First-principles data

| formula | space group | case | method | result | lab value |
|---|---|---|---|---|---|
| rhombohedral BaPt | R-3m, No. 166 | - | r2SCAN+rVV10 | energy of formation -0.70 eV per atom | - |
| tetragonal TiNb7 | I4/mmm, No. 139 | - | PBEsol | density 8.34 g/cm³; energy above competing phases 18 meV/atom; states at Fermi level 1.63 per eV per atom | - |
| tetragonal Mg4Ga8TiSn3N16 | I-4m2, No. 119 | - | r2SCANh | calculated band gap with spin-orbit coupling 2.72 eV; density 5.41 g/cm³; energy above competing phases 66 meV/atom | - |
| cubic HfWTc2 | Fm-3m, No. 225 | (1 0 0)-oriented surface | r2SCAN | work function 3.51 eV | - |
| tetragonal Cu2BeGeTe4 | I-42m, No. 121 | - | HSE06+D3 | calculated least direct gap 0.47 eV; calculated band gap with spin-orbit coupling 0.00 eV; density 6.11 g/cm³; energy above competing phases 28 meV/atom | - |
| tetragonal ErUN2 | P4/mmm, No. 123 | - | r2SCAN | elongation of the equilibrium shape 1.07; flatness of the equilibrium shape 1; share of the equilibrium shape on its main form of face 67 %; mean surface energy of the equilibrium shape 1.27 J/m²; formation energy of a 5 nm particle -1.610 eV per atom; share of the equilibrium shape on {001} 28.4 % | - |
| orthorhombic KPb3Te4 | Cmmm, No. 65 | - | r2SCAN+rVV10 | net moment 0.00 μB per atom | - |
| monoclinic Mg7CdZn56O64 | Cm, No. 8 | - | r2SCAN | net moment 0.00 μB per atom | - |
| trigonal CdAlSbS | P3m1, No. 156 | - | r2SCAN | energy of formation -0.58 eV per atom | - |
| beta-Si3N4 | - | - | r2SCAN | energy of formation -1.28 eV per atom | formation enthalpy -828 kJ/mol (powder, 298.15 K, fluorine combustion calorimetry) |
| orthorhombic Li3FeO3 | Pnma, No. 62 | - | r2SCAN+U | density 2.98 g/cm³; energy above competing phases 34 meV/atom | - |
| cubic NbMo2Re | F-43m, No. 216 | - | r2SCAN | density 12.30 g/cm³; energy above competing phases 28 meV/atom; cohesive energy 6.46 eV/atom; states at Fermi level 0.36 per eV per atom | - |